Cs2S3 [Cmc21]
functional: LDA
V/N: 30.4 Å³/atom
measured: volume = 34.21 Å³/atom (diffraction)

Ta3AlC2 [P63/mmc]
functional: MACE-MPA-0 (machine-learned potential)
V/N: 13.1 Å³/atom
measured: volume = 13.32 Å³/atom (293 K, diffraction)